Simulation summary

PBEsol0 gives Cd2HgZnSe4 (space group Amm2, orthorhombic) a theoretical smallest direct gap of 1.633 eV. PBEsol+DMFT gives BaRh2GeP (space group Fmm2, orthorhombic) a largest lasting moment of a d shell in the paramagnet of 0.041 μB, a largest instantaneous moment of a d shell of 1.189 μB and a mass enhancement of the quasiparticles of 1.043. LDA predicts that SiH3Br (space group Cmc21, orthorhombic) (at 2 GPa) has a theoretical smallest direct gap of 4.085 eV. HSE gives wurtzite-stannite Cu2CdSiS4 a formation energy of -0.7 eV/atom. WC predicts that MgPtCuPb (space group F-43m, cubic) has a density of states within about 0.2 eV of the Fermi level of 0.286 states/eV per atom and a mean Fermi velocity of 8.048 10⁵ m/s. r2SCAN+SOC gives Ca4Mg2SbAsBi2 (space group Cm, monoclinic) a theoretical band gap of 0.4 eV. GGA-PBEsol predicts that BaMg2Pb3S6 (space group C2/m, monoclinic) has a transverse speed of sound in a polycrystal of 2.162 km/s and an elastic Debye temperature of 249.3 K. GGA-PBEsol predicts that FrNiH (space group Cmcm, orthorhombic) (on the lattice of FrPdH) (remark: without LO-TO splitting) has a highest zone-center phonon of 1661 cm-1. Experimentally, Ta2O5 (phase not stated) has a thermal conductivity of 0.12 W/(m K) (cross-plane, 0.5-2.0 um sputtered film on silicon). r²SCAN gives Ta2O5 (space group Cmmm, orthorhombic) (+1% biaxial strain in the (001) plane) a mean lattice thermal conductivity at 300 K of 11.82 W/(m K) and a mean lattice thermal conductivity at 300 K with a single isotope of each element of 11.83 W/(m K). SCAN predicts that ZrTe2 (space group Fd-3m) (on the lattice of TiTe2) has a density of states within about 0.4 eV of the Fermi level of 0.253 states/eV per atom. When unstrained Ba3SrNb2O9 (P63/mmc) is measured, the volume is 16.33 Å³/atom (diffraction). LDA gives Ba3SrNb2O9 (space group P-3m1, trigonal) (+2.4% biaxial strain in the (0001) plane) a volume of 15 Å³/atom. r2SCAN+rVV10 gives HfZr4Se10 (space group P-3m1) a lowest optical phonon at the zone centre (negative if imaginary) of 13.63 cm⁻¹. r2SCAN+rVV10 gives HfPdAgAl (space group F-43m, cubic) (on the lattice of HfPdAgIn) a density of states within about 0.2 eV of the Fermi level of 0.390 states/eV per atom and a mean Fermi velocity of 5.434 10⁵ m/s. HSE gives InAl2P3 (space group P3m1, trigonal) a theoretical smallest direct gap of 2.767 eV. BEEF-vdW predicts that Ta4CN (space group P-3m1) has a volume of 14 Å³/atom. HSE gives Y3Au2In (space group P4/mmm, tetragonal) a density of states within about 0.2 eV of the Fermi level of 0.459 states/eV per atom, a shear modulus (Hill average) of 35.60 GPa, a Young's modulus (Hill average) of 92.38 GPa, an elastic constant C11 of 119.6 GPa, an elastic constant C12 of 43.70 GPa and an elastic constant C13 of 63.87 GPa.